Calculated properties

ordered TlCd0.5Zn0.5F3 in Fm-3m
functional: PET-MAD-S 1.6 (machine-learned potential)
bulk modulus: 77 GPa

AlAuCuZr in F-43m
functional: r2SCAN
energy of formation: -0.47 eV/atom

AlP in P42/mnm, +1.5% (100) biaxial strain, out-of-plane dimension fixed
functional: GFN1-xTB (tight binding)
energy relative to the unstrained cell: 4.326 meV/atom
mean in-plane stress, positive in tension: 2.054 GPa

alpha-LiFeO2-type InLiO2
functional: B3PW91
theoretical band gap: 3.65 eV
measured: optical gap 4.0 eV (from a Tauc plot, at an unstated temperature, by diffuse reflectance, on a powder)

Ir3Ta in P63/mmc
functional: r2SCAN+rVV10
density of states within about 0.2 eV of the Fermi level: 0.329 states/eV per atom

GeO2 in I4/m
functional: HSE06
volume: 11.3 Å³/atom
measured: GeO2 (P42/mnm): volume 9.23 Å³/atom (diffraction)

Lu3O7Ta in C2221
functional: r2SCAN
theoretical smallest direct gap: 3.952 eV

Br2Sr2Te in R-3m, uniaxially strained by +1.5% along [0001]
functional: MACE-MPA-0+D3(BJ) (machine-learned potential)
remark: without LO-TO splitting
top optical phonon: 152 cm-1

MgZn4Se2Te3 in I-4m2
functional: HISS
theoretical band gap: 2.51 eV

Ni3RuSi8 in Pm-3m, +2.4% isotropic strain within the (001) plane
functional: r2SCAN
density of states within about 0.4 eV of the Fermi level: 0.224 states/eV per atom
mean in-plane stress, positive in tension: 4.014 GPa

Cs2F6Pb in P-3m1
functional: r2SCAN
volume: 19.9 Å³/atom

ordered NaAlS0.5Se1.5 in C2
functional: PET-OMAD-S (machine-learned potential)
volume: 24.9 Å³/atom

Be2SSe in P-4m2
functional: PET-OMAD-S+D3(BJ) (machine-learned potential)
mean lattice thermal conductivity at 300 K: 105.7 W/(m K)
lattice thermal conductivity across the c axis at 300 K: 119.8 W/(m K)
lattice thermal conductivity along the c axis at 300 K: 77.42 W/(m K)
mean lattice thermal conductivity at 300 K with a single isotope of each element: 146.5 W/(m K)

NNi2Si2Sr in I4/mmm
functional: HSE06
remark: without LO-TO splitting
top optical phonon: 947 cm-1

C2PSbTi4 in P-6m2
functional: r2SCAN-L
volume: 13.8 Å³/atom

Al2Pd3 in I4/mmm
functional: RPA@r2SCAN
energy of formation: -0.86 eV/atom

AlC2KO6 in R-3
functional: PBEsol
remark: doubtful
hole mass (harmonic mean over directions): 3.934 m_e

AgCu3MgSc in R3m
functional: r2SCAN+SOC
density of states within about 0.2 eV of the Fermi level: 0.509 states/eV per atom

Ni6P4Sc in P-6m2
functional: r2SCAN
lattice constant a: 6.551 Å
lattice constant c: 3.494 Å
density: 6.663 g/cm³
mean distance to the nearest neighbour: 2.281 Å

Rb2PtO2 in Immm
functional: PBEsol
remark: without LO-TO splitting
top optical phonon: 530 cm-1

CdI6Pb2 in C2/m
functional: rVV10
remark: without LO-TO splitting
top optical phonon: 114 cm-1

As2Ru3 in P-3m1
functional: HSE06
density of states within about 0.2 eV of the Fermi level: 0.359 states/eV per atom

CN4TaV4 in P3m1
functional: PBEsol+SOC
density of states within about 0.2 eV of the Fermi level: 0.440 states/eV per atom

GeNi4Y in Cmmm
functional: HSE06
theoretical band gap: 0.00 eV